Simulation summary

When tetragonal Cu3 In1 Mg4 (space group No. 123) is calculated with HSE, the cell volume per atom is 17.4 Å^3/atom. We ran SevenNet-l3i5 (machine-learned potential) on rhombohedral Cu1 F6 Sb1 (space group No. 148) and found that its formation enthalpy is -2.06 eV/atom. When hexagonal Ga3 Ir2 Ti3 (space group No. 189) is calculated with r²SCAN (remark: without LO-TO splitting), the top zone-centre optical mode is 316 cm^-1. We ran r²SCAN on hexagonal B4 Ti1 Zr1 (space group No. 191) (remark: without LO-TO splitting) and found that its top zone-centre optical mode is 842 cm^-1. We ran mTASK on fluorite-type SnO2 and found that its calculated Eg is 1.70 eV. Experimentally, SnO2 (rutile, P42/mnm) has a band gap of 3.7 eV (0 K). We ran r²SCAN on CdO (space group Fm-3m) (remark: without LO-TO splitting) and found that its top zone-centre optical mode is 270 cm^-1. Experimentally, it has a highest zone-centre phonon of 262 cm⁻¹ (rocksalt, infrared measurements). When tetragonal Au1 Ca1 Si1 (space group No. 129) is calculated with GAM, the formation enthalpy is -0.14 eV/atom. We ran GGA-PBEsol on tetragonal In1 N1 Sc2 Zn1 (space group No. 123) and found that its formation enthalpy is -0.81 eV/atom. When Mg2Cd3SSe4 (space group R3m) is calculated with r²SCAN, the cell volume per atom is 27.1 Å^3/atom. When rhombohedral Cd3 Mg1 S2 Se2 (space group No. 160) (-2% (0001) biaxial strain) is calculated with r2SCAN+SOC, the calculated smallest direct gap is 0.838 eV. When rhombohedral F7 Na3 Ti1 (space group No. 160) is calculated with GGA-PBEsol, the c44 is 25.77 GPa, the maximum zone-centre vibrational frequency of the computational cell is 544.7 cm^-1, the νH is 0.381, the polycrystalline longitudinal elastic wave velocity vl is 4.269 km s⁻¹, the speed of sound (shear waves, polycrystal) is 1.875 km s⁻¹ and the Debye temperature (elastic) is 268.3 K. When tetragonal Cu4 Ti3 (space group No. 139) (+2% (001) biaxial strain) is calculated with r²SCAN, the cell volume per atom is 14.0 Å^3/atom. In the lab, unstrained Cu4 Ti3 (I4/mmm) shows a volume of 13.86 Å³/atom (diffraction). When B20 NiSi (space group No. 198) is calculated with GGA-PBEsol, the cell volume per atom is 11.1 Å^3/atom. Measurements on NiSi (Pnma) find a volume of 12.15 Å³/atom (diffraction). When cubic Ag2 Ca1 La1 (space group No. 225) is calculated with HSE, the near-Fermi-level density of states (DOS, window half-width ≈ 0.2 eV) is 0.749 states/eV per atom and the avg. Fermi velocity vF is 4.973 10⁵ m/s. When InWN3 (space group R3c) is calculated with GGA-PBEsol, the static k value is 39.6. When hexagonal Ag1 Au5 (space group No. 187) is calculated with EAM (force field), the cell volume per atom is 17.0 Å^3/atom. When orthorhombic YInO3 ((010) in-plane biaxial strain of +1.6%, no out-of-plane cell relaxation) is calculated with PET-OMat-S+D3(BJ) (machine-learned potential), the strain-induced change in total energy is 7.917 meV atom⁻¹ and the half-trace of the in-plane stress tensor (compression negative) is 5.759 GPa. We ran LAK on wurtzite ZnS (space group No. 186) (+0.75% strain applied along the [1-100] axis) and found that its calculated smallest direct gap is 3.256 eV. Experimentally, unstrained ZnS (2H, P63mc) has a band gap of 3.91 eV (2 K, gap at Gamma). We ran M06 on TiGeO4 (space group I-4m2) (+1% biaxial strain in the (001) plane) and found that its calculated Eg is 4.49 eV. When rhombohedral Au1 Br1 Rb2 (space group No. 160) (cell parameters taken from Rb2AuI) is calculated with sX-LDA, the calculated Eg is 2.36 eV. We ran optPBE-vdW on orthorhombic Ta1 Ti1 W2 (space group No. 44) and found that its near-Fermi-level density of states (DOS, window half-width ≈ 0.2 eV) is 0.952 states/eV per atom and its avg. Fermi velocity vF is 4.082 10⁵ m/s. When trigonal Ga8 Se7 Te1 (space group No. 156) (+1.5% strain applied along the [11-20] axis) is calculated with r2SCAN+D3(BJ), the lattice constant a is 3.801 Å, the c-axis length is 32.30 Å, the D_calc is 5.040 g/cm³, the mean distance to the closest neighbouring atom is 2.456 Å, the shortest bond length from Te to its first coordination sphere is 2.591 Å and the longest Te bond length in the first coordination shell is 2.596 Å. We ran PBEsol+D3(BJ) on orthorhombic Be1 Cd2 S2 Se1 (space group No. 44) and found that its mh* (harmonic average over directions) is 0.321 m0. We ran PET-OMAD-S+D3(BJ) (machine-learned potential) on tetragonal C5 Pb1 Si4 (space group No. 82) and found that its K0 is 196 GPa. When orthorhombic C2 Ge6 Pb1 Si7 (space group No. 44) is calculated with GGA-PBEsol, the cell volume per atom is 18.5 Å^3/atom. When tetragonal Ag1 N1 Ru1 Sr2 (space group No. 123) is calculated with PET-OMAD-S (machine-learned potential), the VRH shear modulus G is 36.69 GPa, the polycrystalline Young's modulus (Hill) is 93.47 GPa, the c11 is 110.6 GPa, the c12 is 16.60 GPa, the c13 is 29.31 GPa and the c33 is 328.2 GPa. When tetragonal Cd1 Pb3 Te4 (space group No. 123) is calculated with vdW-DF, the calculated Eg is 0.00 eV. We ran HSE06+D3 on C2N2 (space group Pbca) (at 4 GPa) and found that its calculated Eg is 5.43 eV. We ran HSE06+D3 on orthorhombic F3 P1 S1 (space group No. 31) (pressurized to 0.5 GPa) (remark: doubtful: two programs disagree under rVV10) and found that its lattice constant a is 6.654 Å, its c-axis length is 4.756 Å and its relative change in volume ΔV/V0 is -5.953 %. When Ir2Cu2Ni (space group C2/m) is calculated with HSE (remark: without LO-TO splitting), the top zone-centre optical mode is 244 cm^-1. When orthorhombic Mo4 Ta1 Ti3 (space group No. 47) is calculated with HSE12s, the near-Fermi-level density of states (DOS, window half-width ≈ 0.2 eV) is 1.281 states/eV per atom. We ran PET-MAD-S 1.6+D3(BJ) (machine-learned potential) on trigonal Al4 Ga4 Se7 Te1 (space group No. 156) (-1% strain applied along the [11-20] axis) and found that its strain-induced change in total energy is 0.710 meV atom⁻¹ and its longitudinal stress in uniaxial tension (+) or compression (−) is -0.907 GPa.